Computed values

compound, symmetry, system, functional, remark, result, measured
KAgTe, P6_3/mmc, -, r2SCAN+rVV10, -, ΔEf -0.7 eV atom⁻¹, -
SrBe4ZrO7, P6_3mc, -, r2SCAN, -, compression modulus 194 GPa, -
Y3N2, R-3m, -, "r2SCAN+D4, for the best-conducting or the mean polarisation", -, photon energy at which the interband ε2 reaches 1 for the best-conducting or the mean polarization 0.37 eV, -
Mo5N4, R-3m, -, r2SCAN, -, shear modulus 160 GPa; Young's modulus 417 GPa, -
PbAs2Te4, C2/m, (110) surface, r2SCAN+rVV10, perhaps lowered by a distortion, surface energy 0.3 J m⁻², -
RuOsB4, P-6m2, -, r2SCAN, -, cell volume per atom 9 A^3/atom, -
In2TeO6 (indium tellurate), P4_2/mnm, temperature: 300, "Boltzmann equation in PET-MAD, on a structure that the potential relaxed and DFT didn't", -, "mean phonon thermal conductivity κph at 300 K from the Peierls-Boltzmann equation with a learned interatomic potential 18.57 W/(m·K); maximum directional lattice thermal conductivity κ_lat at T = 300 K (BTE with MLIP force constants) 18.58 W/(m·K); κL along the lowest-κ direction at 300 K (MLIP, BTE) 18.54 W/(m·K); MLIP-based Boltzmann-transport lattice thermal conductivity anisotropy (highest/lowest direction) at 300 K 1.00; orientation-averaged phonon thermal conductivity at 300 K excluding phonon-isotope scattering (BTE with MLIP force constants) 18.71 W/(m·K); mean relative phonon linewidth at 300 K (BTE, machine-learning potential) 1.08 %", -
Zn3GaAl4, R-3m, -, r2SCAN, -, ΔEf 0.0 eV atom⁻¹, -
CoTiO3 (cobalt titanate), R3c, -, r2SCAN, -, ΔEf -2.5 eV atom⁻¹, "CoTiO3 (R-3): formation enthalpy = -1208 kJ/mol (298 K, Kubaschewski's thermochemical tables)"
WOs2Ir, Cmcm, -, time-dependent r2SCAN, -, energy of the dominant peak in the electron energy-loss spectrum from time-dependent DFT 30.1 eV, -
Na4Li8Sn3P, Pm-3m, -, "r2SCAN, from the optical spectrum", -, plasma frequency ωp of the free electrons 3.53 eV, -
K2CuNpO6, I4/m, -, r2SCAN+U, -, net magnetic moment μ 0.0 μ_B/atom, -